DFT results

We ran DFT-HSE06 on the rhombohedral Ga3B2NP4(11-20) surface (R3m, No. 160) (3.4-Å-thick slab) and found that its theoretical smallest direct gap is 2.656 eV. We ran DFT-HSE06 on argutite (GeO2) and found that its theoretical widest gap near the Fermi level is 3.776 eV and its theoretical gap between filled and empty levels is 3.776 eV. Experimentally, it has a band gap of 4.68 eV (rutile). When Nb6CoRh (Pm-3) is calculated with LDA (VWN), the density of states within about 0.4 eV of the Fermi level is 0.998 states/eV per atom. We ran r2SCAN+D3(BJ)-ATM on a Ge(Sn) center in trigonal Ca3ZnAl3Sn2 (P31m, No. 157) (1 in every 12 substituted) and found that its density of states within about 0.4 eV of the Fermi level is 0.315 states/eV per atom. When a sheet of monoclinic RhTeCl (C2/m, No. 12) (1L) is calculated with HSEsol, the theoretical smallest direct gap is 2.238 eV. In experiments on bulk RhTeCl (C2/m), the band gap is 0.7 eV (295 K, transmission EELS excitation onset). When a sheet of orthorhombic TaO2I (Cmcm, No. 63) (2-layer stack) is calculated with TASK, the theoretical band gap is 1.4 eV. When a neutral Cd interstitial in MgCdZn4O6 (P3) (36-atom cell, from the pure elements) is calculated with DFT-HSE06 (remark: doubtful: it includes the strain energy of another functional's geometry), the formation energy is 5.1 eV. We ran DFT-r2SCAN on the tetragonal Nb4WSi3(100) surface (I4/mcm, No. 140) (9.9-Å-thick slab) and found that its mean distance to the nearest neighbour is 2.581 Å, its distance between the film's outermost nuclei is 9.055 Å and its shortest distance between two atoms is 2.528 Å. When a Fe(Ir) center in orthorhombic La2IrGe3 (Fmmm, No. 69) (1 in every 4 substituted) is calculated with DFT-r2SCAN, the substitution energy is 1.6 eV. We ran DFT-r2SCAN on the tetragonal Sc3PdAg2(101) surface (P4/mmm, No. 123) (9.5-Å-thick slab) and found that its work function is 3.4 eV. We ran r2SCANh on rhombohedral Al2InGa3PAs5 (R3, No. 146) and found that its onset of strong absorption (10 per μm) is 2.888 eV, its reflectance at 589 nm is 29.40 %, its refractive index at 589 nm is 3.367, its extinction coefficient at 589 nm is 0.086, its refractive index at 193 nm is 1.880 and its extinction coefficient at 193 nm is 3.001. When the tetragonal Cd2GeSe4(101) surface (I-42m, No. 121) (10.5-Å-thick slab) is calculated with DFT-HSE06, the ionization potential is 6.4 eV. We ran DFT-PBEsol on the tetragonal ordered LaGa0.8Al0.2(101) surface (P4/mmm, No. 123) (14.6-Å-thick slab) and found that its theoretical band gap is 0.0 eV. When tetragonal Zr5GaSn2 (I4/mcm, No. 140) is calculated with DFT-PBEsol, the density of states within about 0.4 eV of the Fermi level is 0.950 states/eV per atom, the shear modulus (Hill average) is 58.96 GPa, the Young's modulus (Hill average) is 151.6 GPa, the elastic constant C11 is 223.9 GPa, the elastic constant C12 is 87.58 GPa and the elastic constant C13 is 67.38 GPa. When a Mg(Ag) center in monoclinic Ag2CO3 (P21/m, No. 11) (1 in every 12 substituted) is calculated with DFT-r2SCAN, the lattice constant a is 3.189 Å, the lattice constant b is 9.744 Å, the lattice constant c is 4.881 Å, the mean distance from the doped site to its 3 nearest neighbours is 1.983 Å and the change in volume per atom is 0.622 %. We ran DFT-PBEsol on the cubic ordered Mg2Si0.25Sn0.75(111) surface (Pm-3m, No. 221) (11.5-Å-thick slab) and found that its theoretical smallest direct gap is 0.242 eV.